Calculations on MnFe2Pd3Ni6 (space group Pmm2) with GGA-PBE yield a magnetization M of 1.18 μB per atom.
Calculations on Pb8SSe4Te3 (space group Pm) with SCAN (remark: doubtful) yield a hole effective mass (harmonic mean over directions) of 0.137 mₑ.
With GGA-PBE, we obtain for TiGeO4 (space group Cmmm) (under 7.5 GPa) a volume per atom of 10.0 Å^3/atom.
Calculations on CsCl-type LaZn ((111) in-plane biaxial strain of -2%) with PET-OMAD-S (machine-learned potential) yield a lowest ω_opt(Γ) (< 0 if imaginary) of 113.6 cm⁻¹.
With PET-MAD-S 1.6 (machine-learned potential), we obtain for Sc2AlN3 (space group I4/mmm) a bulk modulus of 201 GPa.
Calculations on TiWN2 (space group P-6m2) (ordering with P-6m2 symmetry, 8% of pairs unlike) with r²SCAN yield a DOS near EF (about ±0.4 eV) of 0.526 states/eV per atom.
Calculations on La2GaYO6 (space group R-3) with MACE-MPA-0 (machine-learned potential) yield a volume per atom of 13.9 Å^3/atom.
Calculations on Sn5Ge2Si3 (space group R3m) (+3% uniaxial strain along [0001]) with GGA-PBE yield a length of lattice vector a of 4.296 angstrom, a length of lattice vector c of 55.01 angstrom, a volumetric mass density of 4.665 g/cm³, an avg. NN distance rNN of 2.579 angstrom, a minimum distance from Sn to its nearest neighbors of 2.644 angstrom and a largest Sn–ligand distance in the first coordination shell of 2.938 angstrom.
Calculations on As2Si3O9 (space group P63/m) with MACE-MPA-0+D3(BJ) (machine-learned potential) (remark: without LO-TO splitting) yield a maximum zone-center phonon frequency (no LO-TO splitting) of 1052 cm⁻¹.
Calculations on Ge3C (space group P3m1) (under 4 GPa) with GGA-PBE yield a volume per atom of 17.1 Å^3/atom.
In experiments on CuS2 (Pa-3), the volume is 16.17 Å³/atom (diffraction). Calculations on pyrite CuS2 with PET-OMat-S (machine-learned potential) yield a volume per atom of 16.3 Å^3/atom.
Calculations on Zr4Ni4GeSi3 (space group Pm) with MACE-MPA-0 (machine-learned potential) yield a volume per atom of 15.3 Å^3/atom.